First-principles data

When Rh2Pd3Bi4 [C2/m] is calculated with r2SCAN+rVV10, the heat of formation is -0.16 eV atom⁻¹.

When CdCs2PbSe4 [C2] is calculated with hybrid DFT (HSE06), the computed E_gap is 2.01 eV.

We ran r2SCANh on Mo2O3 [Pbcn] and found that its total magnetic moment per atom is 0.00 μB per atom.

When Fe10Ge2Y [I4/mmm] is calculated with DFT (r2SCAN), the average volume per atom is 13.9 Å^3/atom.

We ran DFT (r2SCAN) on CsFeMoO5 [Pna21] and found that its heat of formation is -2.02 eV atom⁻¹.

As measured, O2Si (amorphous, fused quartz) has a Young's modulus of 70 GPa. As measured, O2Si (amorphous, fused silica) has a shear modulus of 32 GPa. As measured, O2Si (rutile type, P42/mnm) has a bulk modulus of 306 GPa (single crystal, Brillouin scattering). When β-cristobalite O2Si [Fd-3m] is calculated with hybrid DFT (HSE06), the HSE06 Young's modulus is 154 GPa, the shear modulus calculated with the HSE06 hybrid functional is 58 GPa and the bulk modulus (K) is 159 GPa.

When Ti3Mo2C3N2 [P63/mmc] is calculated with the RPA on the volume (on r2SCAN's orbitals), the V0 (RPA) is 9.88 Å^3/atom.

When scheelite CrHoO4 is calculated with r2SCAN+U (remark: 4f moments left out; the magnetic order is undecided), the total magnetic moment per atom is 0.00 μB per atom.

When As3Ge2Pt5 [Pnma] (nonmagnetic calculation) is calculated with r2SCAN+rVV10, the crystallographic density Dx is 12.85 g/cm³, the atomisation energy per atom is 5.12 eV atom⁻¹ and the total density of states (TDOS) at EF is 0.363 per eV per atom.

We ran DFT (r2SCAN) on TiRuO4 [I41/a] and found that its crystallographic density Dx is 5.60 g/cm³ and its atomisation energy per atom is 5.94 eV atom⁻¹.

When a (11-20)-oriented surface of Ca3S5Zn2 [P3m1] is calculated with DFT (r2SCAN), the surface energy is 0.59 J m⁻².

We ran DFT (r2SCAN) on B2Co3 [Pmn21] and found that its crystallographic density Dx is 7.95 g/cm³, its ΔE vs. competing phases is 20 meV atom⁻¹, its atomisation energy per atom is 5.52 eV atom⁻¹ and its total density of states (TDOS) at EF is 0.33 per eV per atom.